DFT results

tantalum phosphide (I4$_1$md, tetragonal); DFT-PBEsol; unit-cell parameter a: 3.313 Å; lattice parameter c: 11.30 Å; density: 11.35 g/cm^3; average nearest-neighbor distance: 2.512 Å; minimum nearest-neighbour distance: 2.512 Å; vs experimental value: a = 3.32, c = 11.34 Å (body-centred tetragonal, non-centrosymmetric, single crystal, 300 K, x-ray diffraction), density = 11.15 g/cm³ (tetragonal, theoretical density)
NbTa$_2$N$_3$ (P-6, hexagonal), neutral niobium vacancy, 36-atom supercell; DFT-PBEsol; near-Fermi-level density of states (DOS, window half-width ≈ 0.4 eV): 0.198 states/eV per atom
(11-20) BiSnCuAu surface (P3m1, trigonal), 4.4 Å thin film; DFT-r2SCAN; near-Fermi-level density of states (DOS, window half-width ≈ 0.2 eV): 0.336 states/eV per atom
SbNbS4 (P2/m), sheet, 3 layers; PBE+D3(BJ); average nearest-neighbor distance: 2.481 Å; z$_{max}$ − z$_{min}$ of the atomic positions: 14.11 Å; mean interlayer distance: 5.578 Å
(010) Al$_2$GaPAs$_2$ surface (Imm2, orthorhombic), 18.0 Å thin film; HSE06@PBE; IP: 5.67 eV
MoP (P-6m2), (11-20) surface, 8.0 Å film; SevenNet-0 (machine-learned potential); specific surface energy: 1.50 J/m2
ordered W$_{0.75}$Mo$_{0.25}$Te$_2$ (Pmm2, orthorhombic), neutral tungsten vacancy (site 2 of 3), relative to the pure elements, supercell of 24 atoms; DFT-PBE (remark: doubtful: it includes the strain energy of another functional's geometry); formation energy: 2.12 eV
Ge3Si (P3m1), Al substituting for Ge (site 2 of 6), 1 in 24; DFT (LDA); theoretical maximum gap around the Fermi energy: 0.261 eV; theoretical HOMO-LUMO gap: 0.000 eV